First-principles data

Compound  Symmetry  System  Functional  Remark  Result  experiment
Fe2Ir  Cmcm, no. 63  neutral Ir monovacancy  DFT (r2SCAN)  -  change in total cell magnetization due to one vacancy -1.36 Bohr magnetons  -
Li2MgGeTe4  I-4, no. 82  -  HSE06+D3  -  theoretical band gap 1.83 eV  -
Pt2GeBi3  P21  -  DFT (r2SCAN)  -  atomic volume 23.9 Å3/atom  -
LaCu  Cmcm, no. 63  no spin  DFT (r2SCAN)  -  formation enthalpy -0.15 eV per atom  -
La4Al3O10  I4/mmm, no. 139  -  r2SCAN+rVV10  -  formation enthalpy -3.60 eV per atom  -
Sc3As2S(10-12) surface  P-3m1, no. 164  -  DFT (r2SCAN)  -  surface energy per unit area 0.69 J m-2  -
Nd2Rh4In3  Cmce, no. 64  -  DFT (r2SCAN)  -  formation enthalpy -0.69 eV per atom  -
CdAlSbSe  R3m, no. 160  substitutional N impurity at the Al site  the study of a defect in HSE06 (with r2SCAN's lattice and size correction)  -  HSE06 donor charge transition level below the conduction band minimum 1.18 eV; HSE06 defect acceptor level above the VBM 1.16 eV; deepest defect level from the nearest band edge (HSE06) 0.12 eV  -
orthoenstatite magnesium metasilicate  -  -  DD-RSH-CAM  -  theoretical band gap 9.21 eV  band gap 8.8 eV (enstatite, 300 K, normal-incidence specular reflectance)
Ca16AlV15O48  P-1, no. 2  -  r2SCAN+U  -  rigidity modulus 104 GPa; modulus of elasticity in tension 264 GPa  -
Ag2CdSiSe2S2(10-1) surface  Pc, no. 7  -  DFT (r2SCAN)  -  surface energy per unit area 0.34 J m-2  -
ScPt6Sb  P4/mmm  (111) surface  r2SCAN+rVV10  -  work function φ 4.89 eV  -
RuRh36Sn23  R3  -  DFT (r2SCAN)  -  net magnetic moment μ 0.06 Bohr magnetons per atom  -
Al11O15N  P1, no. 1  -  DFT (r2SCAN)  -  self-trapped hole level depth 2.61 eV; self-trapping energy for holes 1.186 eV  -
ZnSc3N2  P6_3/mmc, no. 194  -  DFT (r2SCAN)  with most of the surface rearranged  equilibrium crystal shape (ECS) elongation 1.25; flatness of the crystal's equilibrium form 1; area-averaged γ of the equilibrium crystal shape (ECS) 1.336 J m-2; 5 nm particle formation energy -1.334 eV per atom; sphericity of the equilibrium crystal shape 0.90  -
orthorhombic aluminium molybdate  -  -  r2SCAN+U  -  atomic volume 15.2 Å3/atom  -
magnesium aluminium oxide spinel  -  -  DFT (r2SCAN)  -  compression modulus 201 GPa  bulk modulus 196.9 GPa (adiabatic)
Mo3CoB3  Cmcm, no. 63  -  DFT (r2SCAN)  -  mass density 8.84 g/cm^3; energy relative to competing phases -6 meV atom⁻¹; atomisation energy per atom 6.21 eV per atom; D(E_F) 0.46 per eV per atom  -
Hf7Ru(P2O7)8  P1, no. 1  -  hybrid DFT (HSE06)  -  theoretical band gap 2.29 eV  -
LaVO3  Pnma  -  r2SCAN+U  -  mass density 6.51 g/cm^3; energy relative to competing phases -61 meV atom⁻¹  -
Al2Te2S  Pmmn  (001) surface  band alignment in G0W0 (on r2SCAN's bands)  -  E_vac − E_VBM (G0W0, lowest-energy surface) 6.85 eV; EA (G0W0) 3.79 eV  -
Sr3Fe2O5  Immm  -  r2SCAN+rVV10  -  formation enthalpy -2.45 eV per atom  -
Mo3Si4  I4/mmm  interstitial C  DFT (r2SCAN)  -  binding energy of an extra carbon atom to the host lattice -2.51 eV; ΔV on adding one C atom 10.4 Å^3; change in total cell magnetisation on addition of one carbon atom 0.00 Bohr magnetons  -
BaSrMo2O6  Fm-3m, no. 225  -  DFT (r2SCAN)  -  formation enthalpy -2.63 eV per atom  -
Gd8Lu7RhO24  P-1, no. 2  -  DFT (r2SCAN)  -  atomic volume 13.5 Å3/atom  -
CuRh2O4  I4_1/amd, no. 141  -  hybrid DFT (HSE06)  -  atomic volume 10.7 Å3/atom  volume 10.76 Å³/atom (295 K, diffraction)
Cu13Ga2  P-1  -  DFT (r2SCAN)  -  net magnetic moment μ 0.00 Bohr magnetons per atom  -
AgCSeO3F3  R-3, no. 148  -  hybrid DFT (HSE06)  -  theoretical band gap 3.41 eV  -
Hf2PSe2  R-3m, no. 166  -  r2SCAN+rVV10  -  formation enthalpy -1.50 eV per atom  -
Mo2SbS2(10-1) surface  P2_1/m, no. 11  -  DFT (r2SCAN)  on (10−1), nearest to Mo and Sb  E_a(H2O* dissociation, r2SCAN) 1.54 eV; H2O dissociation barrier starting from the gas-phase molecule at the r2SCAN level 0.86 eV; dissociative chemisorption energy of H2O with fragments on neighbouring sites at the r²SCAN level 0.28 eV; transition-state (TS) energy for H2O splitting at the r2SCAN level 0.864 eV  -
TmMoO4(010) surface  C2/c, no. 15  -  DFT (r2SCAN)  -  surface energy per unit area 0.87 J m-2  -
Nd2ZnSi3  Imm2, no. 44  -  DFT (r2SCAN)  -  rigidity modulus 65 GPa; modulus of elasticity in tension 158 GPa  -